DFT results

| formula | space group | case | measured | theory | remark | result |
|---|---|---|---|---|---|---|
| MgZnPbTiO6 | R3 | - | - | r2SCAN+rVV10 | doubtful | electron band mass 0.51 m0 |
| Mg2AgAlS4 | Ama2 | - | - | PBEsol | - | harmonic mean of the directional hole effective masses 0.660 m0; energy relative to the I-42m ordering 29.79 meV per atom |
| Li3ClI2 | Imm2 | - | - | PBEsol | - | electron band mass 0.39 m0 |
| Hf6Zn4CdSi | Cmmm | - | - | BEEF-vdW | doubtful: it includes the strain energy of another functional's geometry | heat of formation -0.16 eV atom⁻¹ |
| HfTi2Si3 | P-1 | - | - | HSE12s+SOC | - | electronic DOS in a window of about ±0.4 eV centered on the Fermi energy 0.313 states/eV per atom |
| Li2NaTaSe2S2 | Fmm2 | - | - | LDA | doubtful: it includes the strain energy of another functional's geometry | heat of formation -1.07 eV atom⁻¹ |
| YWO4 | I4_1/a | under 12 GPa | - | PET-OMat-S (machine-learned potential) | - | mean atomic volume 11.3 Å³ per atom |
| magnesium thioaluminate | R-3m | - | MgAl2S4 (Pnma): volume 19.10 Å³/atom (diffraction) | r2SCAN+rVV10 | - | mean atomic volume 20.4 Å³ per atom |
| Ni5AgIn9 | P31m | - | - | MACE-MPA-0 (machine-learned potential) | - | heat of formation -0.12 eV atom⁻¹ |
| Sc5Ir4Ga | P4/mmm | - | - | PET-OMat-S (machine-learned potential) | - | mean atomic volume 17.2 Å³ per atom |
| Ga3BP2Sb2 | Cm | - | - | HSE06 | doubtful: it includes the strain energy of another functional's geometry | heat of formation -0.15 eV atom⁻¹ |
| dibismuth tetroxide | C2/c | - | - | PBEsol | - | lowest ω_opt(Γ) (< 0 if imaginary) 52.08 cm⁻¹; ε_∞ (isotropic average) 7.512; zero-frequency electronic refractive index (directional average) 2.741 |